Within PBEsol, AsO₄Ta in Cmmm is found to have a CBM effective mass of 0.32 m_e.
Within r2SCAN, ordered PtCd₀.₅Zn₀.₅ in P4/mmm is found to have a V/N of 15.5 A^3/atom. Experiment gives PtCd0.5Zn0.5 (P4/mmm) a volume of 15.22 Å³/atom (diffraction).
IrCu2Al3 in Cmmm (+2.4% biaxial strain in the (001) plane) was studied in LDA, where its density of states N(E) averaged over approximately EF ± 0.2 eV equals 0.254 states/eV per atom, its elastic strain energy equals 7.790 meV per atom and its direction-averaged in-plane stress σip (positive for tension) equals 4.209 GPa.
Within PBEsol, ClNi₃SbY₂ in R3m is found to have a density of states N(E) averaged over approximately EF ± 0.2 eV of 0.597 states/eV per atom.
IN₂ScV₂ in P-6m2 was studied in TPSS, where its net magnetization equals 0.20 μB/atom.
Cu₃S₂Se in P-6m2 (uniaxially strained by +2.4% along [0001], zero transverse strain) was studied in LDA, where its density of states N(E) averaged over approximately EF ± 0.4 eV equals 0.306 states/eV per atom, its elastic strain energy equals 5.167 meV per atom and its uniaxial stress (+ tensile, − compressive) equals 3.942 GPa.
Within r2SCAN, CaCN2 in R-3m (+0.5% biaxial strain in the (0001) plane) is found to have a V/N of 14.6 A^3/atom. As measured, unstrained CaCN2 (R-3m) has a volume of 14.54 Å³/atom (diffraction).
cubic F₂Sr in Fm-3m was studied in PBE, where its lowest optical phonon frequency at Γ (imaginary shown as negative) equals 195.2 cm-1 and its orientationally averaged electronic relative permittivity εr,∞ equals 2.215. In experiments on F2Sr (Fm-3m), the electronic permittivity is 2.08 (fluorite).
Within HSE06@PBE, zinc-blende Si₀.₅Ge₀.₅ (ε_biax = -0.8% in the (001) plane) is found to have a calculated direct gap Eg,dir of 2.576 eV.
In₂LiRu in Fm-3m was studied in PBE, where its lowest optical phonon frequency at Γ (imaginary shown as negative) equals 141.6 cm-1.
ordered Cd₀.₅Zn₀.₅S₀.₅Se₀.₅ in P3m1 (using the MgZnSSe cell parameters) was studied in HSE06@PBE, where its calculated band gap equals 1.98 eV. Experimentally, Cd0.5Zn0.5S0.5Se0.5 (wurtzite, P63mc) has a band gap of 2.45 eV (film, 300 K, optical transmission).
Within SevenNet-0 (machine-learned potential), CoNi₂Si₆ in P-3m1 is found to have a formation energy of -0.42 eV atom⁻¹.